Simulation summary

r2SCAN+rVV10 run on monoclinic MnAsS3(001) surface [C2/m, no. 12] finished: surface energy = 0.15 J/m^2
r²SCAN run on Ca3Si2O7 [Ima2] finished: ΔEf = -3.31 eV atom⁻¹ [measured: Ca3Si2O7 (P21/c): formation enthalpy = -3950 kJ/mol (298 K, thermochemical tables)]
r2SCAN+U run on monoclinic Rb3FeO3 [C2/m, no. 12] finished: magnetic moment = 0.00 μB/atom
r²SCAN run on hexagonal HfRh3Ge2 [P63/mmc, no. 194] finished: Wulff shape elongation = 1, flatness of the equilibrium crystal shape = 1.12, area fraction of the dominant facet family in the Wulff shape = 36 %, surface energy weighted by Wulff facet area fractions = 1.79 J/m^2, E_form (5 nm NP) = -0.575 eV atom⁻¹, Wadell sphericity of the Wulff polyhedron = 0.96
r²SCAN run on La2S3 [Pnma] finished: volumetric mass density = 4.90 g cm⁻³, energy above the convex hull of competing phases = 5 meV/atom, cohesive energy = 5.86 eV atom⁻¹ [measured: density = 4.9 g/cm³ (α, pycnometry); La2S3 (phase not stated): cohesive energy = 6.04 eV per atom (heats of formation)]
r2SCAN+rVV10 run on cubic Cu2PdGa [F-43m, no. 216] finished: volumetric mass density = 9.78 g cm⁻³, cohesive energy = 4.21 eV atom⁻¹, electronic density of states at the Fermi level N(EF) = 0.313 per eV per atom
r2SCAN+rVV10 run on rhombohedral Cu2TcI6 [R-3, no. 148] finished: interlayer slip barrier per unit area = 1.85 meV Å⁻², interlayer slip barrier (harder-to-shear interface if there are two) = 1.85 meV Å⁻²
r²SCAN run on orthorhombic TiNbSbO6 [Pna21, no. 33] finished: electron self-trapping energy = 0.29 eV, self-trapped electron level depth = 0.79 eV
r2SCAN+rVV10 run on hexagonal YCu2Ga3(20-21) surface [P6/mmm, no. 191] finished: workfunction = 4.11 eV
r²SCAN run on orthorhombic W15CoRu48 [Fmm2, no. 42] finished: cell volume per atom = 14.0 Å3/atom
a learned potential, on slabs that it relaxed and DFT didn't run on GeSi3 [P-4m2], face: (0 0 1) finished: area-weighted surface energy of the Wulff shape (MLIP-relaxed slabs, no DFT relaxation) = 1.62 J/m^2, area fraction of the dominant facet family in the Wulff shape (MLIP-relaxed slabs, no DFT relaxation) = 29 %, Wulff shape flatness (MLIP-relaxed slabs, no DFT relaxation) = 1.06, elongation of the equilibrium crystal shape from slabs relaxed with a machine-learned potential rather than DFT = 1, equilibrium morphology sphericity (slabs optimised by ML potential, not by DFT) = 0.97, area fraction of {001} facets in the Wulff shape (MLIP-relaxed slabs, no DFT relaxation) = 4 %
HSE06 run on orthorhombic Mg2InSbN4 [Pmn21, no. 31] finished: computed min. direct gap = 2.29 eV, computed band gap with SOC = 2.29 eV, volumetric mass density = 5.12 g cm⁻³, energy above the convex hull of competing phases = 84 meV/atom